Simulation summary

beta-tin silicon | DFT-r2SCAN | density of states within about 0.2 eV of the Fermi level 0.329 states/eV per atom | mean Fermi velocity 13.14 10⁵ m/s | energy relative to the diamond structure 435.6 meV/atom
Si<sub>4</sub>TaW (P4/mmm) | DFT-r2SCAN | density of states within about 0.2 eV of the Fermi level 0.195 states/eV per atom | Drude plasma energy (mean over directions) 3.930 eV | Drude plasma energy (in the basal plane) 4.534 eV | Drude plasma energy (along c) 2.285 eV | resistivity times mean free path, ρλ (mean over directions) 23.02 10⁻¹⁶ Ω m² | resistivity times mean free path, ρλ (in the basal plane) 17.45 10⁻¹⁶ Ω m²
CHf<sub>2</sub>N<sub>2</sub>Ti (P3m1) | vdW-DF-cx | density of states within about 0.2 eV of the Fermi level 0.296 states/eV per atom
A15 GeMo<sub>3</sub>, on the lattice of Mo3Si | DFT (LDA) (remark: doubtful) | density of states within about 0.2 eV of the Fermi level 0.404 states/eV per atom
hexagonal palladium monotelluride, +1.5% biaxial strain in the (0001) plane | DFT-r2SCAN | density of states within about 0.2 eV of the Fermi level 0.509 states/eV per atom | mean Fermi velocity 5.806 10⁵ m/s | Drude plasma energy (mean over directions) 5.808 eV | Drude plasma energy (in the basal plane) 5.289 eV | Drude plasma energy (along c) 6.728 eV | resistivity times mean free path, ρλ (mean over directions) 9.627 10⁻¹⁶ Ω m²
Al<sub>2</sub>CuRh (P4/mmm) | DFT (LDA) | density of states within about 0.2 eV of the Fermi level 0.282 states/eV per atom | mean Fermi velocity 7.357 10⁵ m/s
NaZnSb (sodium zinc antimonide) (P4/nmm) | PBEsol+D3(BJ) | density of states within about 0.2 eV of the Fermi level 0.109 states/eV per atom
HfTiN (Pmn21) | AM05+SOC | density of states within about 0.2 eV of the Fermi level 0.459 states/eV per atom
CMo<sub>2</sub>NTa<sub>2</sub> (I-4m2) | DFT-PBE | density of states within about 0.2 eV of the Fermi level 0.469 states/eV per atom
Au<sub>3</sub>Li (Pm-3m) | DFT-PBEsol | density of states within about 0.2 eV of the Fermi level 0.311 states/eV per atom | mean Fermi velocity 7.340 10⁵ m/s | shear modulus (Hill average) 35.46 GPa | Young's modulus (Hill average) 97.51 GPa | elastic constant C11 161.3 GPa | elastic constant C12 114.4 GPa
AgMo<sub>3</sub> (P4/mmm) | DFT-PBE | density of states within about 0.2 eV of the Fermi level 0.784 states/eV per atom | mean Fermi velocity 5.469 10⁵ m/s
AgCo<sub>2</sub>W (P4/mmm) | DFT (LDA) | density of states within about 0.2 eV of the Fermi level 1.302 states/eV per atom | mean Fermi velocity 2.150 10⁵ m/s
TaNbB2 (P-6m2), on the lattice of TaNbC2 | DFT-PBE | density of states within about 0.2 eV of the Fermi level 0.177 states/eV per atom | mean Fermi velocity 4.383 10⁵ m/s
L10 AuCu | DFT-PBEsol | density of states within about 0.2 eV of the Fermi level 0.300 states/eV per atom | shear modulus (Hill average) 33.03 GPa | Young's modulus (Hill average) 93.11 GPa | elastic constant C11 194.9 GPa | elastic constant C12 155.4 GPa | elastic constant C13 166.6 GPa [experiment: AuCu (fcc, Fm-3m): Young's modulus = 102.97 GPa (polycrystal)]
Ag<sub>2</sub>CuIn (I-4m2), on the lattice of Ag2CuAl | DFT-r2SCAN | density of states within about 0.2 eV of the Fermi level 0.281 states/eV per atom | Drude plasma energy (mean over directions) 8.819 eV | Drude plasma energy (in the basal plane) 9.069 eV | Drude plasma energy (along c) 8.297 eV | resistivity times mean free path, ρλ (mean over directions) 8.523 10⁻¹⁶ Ω m² | resistivity times mean free path, ρλ (in the basal plane) 8.215 10⁻¹⁶ Ω m²
TiAl3-type Ga<sub>3</sub>Nb | WC | density of states within about 0.2 eV of the Fermi level 0.158 states/eV per atom | mean Fermi velocity 3.488 10⁵ m/s
Nb<sub>2</sub>C (diniobium carbide) (P-3m1) | DFT (LDA) | density of states within about 0.2 eV of the Fermi level 0.509 states/eV per atom | mean Fermi velocity 3.087 10⁵ m/s
hcp Re (P63/mmc), +1.2% biaxial strain in the (0001) plane | DFT-PBEsol | density of states within about 0.2 eV of the Fermi level 0.849 states/eV per atom | mean Fermi velocity 4.747 10⁵ m/s | Drude plasma energy (mean over directions) 7.484 eV | Drude plasma energy (in the basal plane) 6.897 eV | Drude plasma energy (along c) 8.538 eV | resistivity times mean free path, ρλ (mean over directions) 5.780 10⁻¹⁶ Ω m²
Ge<sub>2</sub>PtW (Fm-3m) | DFT-r2SCAN | density of states within about 0.2 eV of the Fermi level 0.239 states/eV per atom | mean Fermi velocity 7.150 10⁵ m/s | shear modulus (Hill average) 69.60 GPa | Young's modulus (Hill average) 187.0 GPa | elastic constant C11 350.9 GPa | elastic constant C12 123.2 GPa
ClNi (Fm-3m) | DFT-PBE | density of states within about 0.2 eV of the Fermi level 0.809 states/eV per atom | mean Fermi velocity 2.939 10⁵ m/s | spin polarisation near the Fermi level -99.48 % | largest spin moment on one atom 0.900 μB
A15 Nb3Ga (Pm-3n) | DFT-PBE | density of states within about 0.2 eV of the Fermi level 1.505 states/eV per atom
B2 rhodium aluminide, at 1.5 GPa | rev-vdW-DF2 | density of states within about 0.2 eV of the Fermi level 0.260 states/eV per atom | mean Fermi velocity 5.527 10⁵ m/s
B2 MgAg (Pm-3m), +3% biaxial strain in the (001) plane | DFT (LDA) | density of states within about 0.2 eV of the Fermi level 0.285 states/eV per atom | mean Fermi velocity 12.58 10⁵ m/s | Drude plasma energy (mean over directions) 8.487 eV | Drude plasma energy (in the basal plane) 8.498 eV | Drude plasma energy (along c) 8.466 eV | resistivity times mean free path, ρλ (mean over directions) 9.094 10⁻¹⁶ Ω m²
Ag<sub>2</sub>CuRu (P3m1), on the lattice of Ag2CuAl | DFT (LDA) | density of states within about 0.2 eV of the Fermi level 0.915 states/eV per atom | mean Fermi velocity 3.533 10⁵ m/s
Ru2GeTi (P4/mmm) | DFT (LDA) (remark: doubtful) | density of states within about 0.2 eV of the Fermi level 0.283 states/eV per atom
AuIn<sub>2</sub> (Fm-3m) | WC | density of states within about 0.2 eV of the Fermi level 0.342 states/eV per atom | mean Fermi velocity 11.58 10⁵ m/s
hexagonal close-packed lithium, +3% uniaxial strain along [0001] | DFT-PBE | density of states within about 0.2 eV of the Fermi level 0.482 states/eV per atom | mean Fermi velocity 7.923 10⁵ m/s | Drude plasma energy (mean over directions) 6.555 eV | Drude plasma energy (in the basal plane) 6.652 eV | Drude plasma energy (along c) 6.358 eV | resistivity times mean free path, ρλ (mean over directions) 9.747 10⁻¹⁶ Ω m² [experiment: unstrained Li (Im-3m): plasma energy = 6.4 eV (Drude fit to optical data), plasma energy = 6.4 eV (by fitting optical data)]
cubic zirconium carbide, at 1.5 GPa | DFT-PBE | density of states within about 0.2 eV of the Fermi level 0.151 states/eV per atom | mean Fermi velocity 5.646 10⁵ m/s
Pt (platinum) | DFT-r2SCAN | density of states within about 0.2 eV of the Fermi level 1.736 states/eV per atom | mean Fermi velocity 4.389 10⁵ m/s | shear modulus (Hill average) 48.52 GPa | Young's modulus (Hill average) 137.4 GPa | elastic constant C11 329.6 GPa | elastic constant C12 245.2 GPa [experiment: shear modulus = 61 GPa (fcc, commercial purity), Young's modulus = 170 GPa (polycrystal, wire), C11 = 347 GPa (cubic, single crystal, 298 K), C12 = 251 GPa (cubic, single crystal, 298 K)]
Ag<sub>2</sub>AlMg (Fm-3m) | DFT (LDA) | density of states within about 0.2 eV of the Fermi level 0.205 states/eV per atom | mean Fermi velocity 13.03 10⁵ m/s
AuGeLa (P6<sub>3</sub>mc), -0.8% uniaxial strain along [0001] | DFT-PBEsol (remark: doubtful) | density of states within about 0.2 eV of the Fermi level 0.154 states/eV per atom
C15 Ir<sub>2</sub>Y | DFT-PBE | density of states within about 0.2 eV of the Fermi level 0.605 states/eV per atom